{"compound": "AuAg2In", "space_group": "P4/mmm", "method": "PET-OMAD-S (machine-learned potential)", "ΔH_f [eV/atom]": -0.10}
{"compound": "Mg5ZnTe6", "space_group": "P-31m", "method": "r2SCAN meta-GGA", "ΔH_f [eV/atom]": -0.86}
{"compound": "InGaAlP3", "space_group": "C2221", "method": "DFT-LDA", "remark": "doubtful: it includes the strain energy of another functional's geometry", "ΔH_f [eV/atom]": -0.42}
{"compound": "In2C3N6", "space_group": "R-3c", "method": "r2SCAN meta-GGA", "ΔH_f [eV/atom]": -0.07}
{"compound": "Y3Mg2Al", "space_group": "P4/mmm", "method": "rev-vdW-DF2", "ΔH_f [eV/atom]": -0.23}
{"compound": "Sn4SSe2Te", "space_group": "R3m", "method": "HSE06 hybrid DFT", "remark": "doubtful: it includes the strain energy of another functional's geometry", "ΔH_f [eV/atom]": -0.34}
{"compound": "LaIr2B2N", "space_group": "I4/mmm", "method": "GGA-PBEsol", "ΔH_f [eV/atom]": -1.00}
{"compound": "MgZnSi2Sb4", "space_group": "I-4", "method": "DFT-LDA", "ΔH_f [eV/atom]": 0.02}
{"compound": "CsKS2", "space_group": "Imm2", "method": "GGA-PBEsol", "ΔH_f [eV/atom]": -0.96}
{"compound": "Au2CdZn3AlGaS8", "space_group": "P1", "method": "BLYP+D3", "ΔH_f [eV/atom]": -0.99}
{"compound": "Sr4SbBiO", "space_group": "I4mm", "method": "mBEEF", "ΔH_f [eV/atom]": -1.67}
{"compound": "Mo7Ge", "space_group": "Pm-3", "method": "r2SCAN meta-GGA", "ΔH_f [eV/atom]": 0.02}
{"compound": "Lu4Pd3PtP4", "space_group": "Fmm2", "method": "r2SCAN meta-GGA", "ΔH_f [eV/atom]": -1.32}
{"compound": "2H-MoTe2", "space_group": "P63/mmc", "method": "rVV10", "ΔH_f [eV/atom]": -0.18, "lab value": "MoTe2 (P21/m): formation enthalpy -84 kJ/mol (powder, 298.15 K, quoted from O'Hare and Hope)"}
{"compound": "Al5N2As2Sb", "space_group": "R3m", "method": "GGA-PBEsol", "ΔH_f [eV/atom]": -0.30}
{"compound": "LaAuSi", "space_group": "Pmmm", "method": "PET-MAD-S 1.6 (machine-learned potential)", "ΔH_f [eV/atom]": -0.92}
{"compound": "Hf2SSeTe2", "space_group": "P3m1", "method": "rVV10", "ΔH_f [eV/atom]": -1.11}
{"compound": "MgY2Te4", "space_group": "R-3m", "method": "DFT-LDA", "remark": "doubtful: it includes the strain energy of another functional's geometry", "ΔH_f [eV/atom]": -1.20}
{"compound": "Mg3TiAg4", "space_group": "P4/mmm", "method": "SOGGA", "ΔH_f [eV/atom]": -0.12}
{"compound": "Ba2Sc2O5", "space_group": "C2/m", "method": "GGA-PBEsol", "ΔH_f [eV/atom]": -3.19}
{"compound": "Li3BiTe4", "space_group": "Cmmm", "method": "TM", "remark": "doubtful: it includes the strain energy of another functional's geometry", "ΔH_f [eV/atom]": -0.56}
{"compound": "MgRuIrGa", "space_group": "F-43m", "method": "TM", "ΔH_f [eV/atom]": -0.28}
{"compound": "Ti4IrCu3", "space_group": "P4mm", "method": "DFT-LDA", "ΔH_f [eV/atom]": -0.27}
{"compound": "Ag2CuSi", "space_group": "P4/mmm", "method": "rSCAN", "remark": "doubtful: it includes the strain energy of another functional's geometry", "ΔH_f [eV/atom]": 0.29}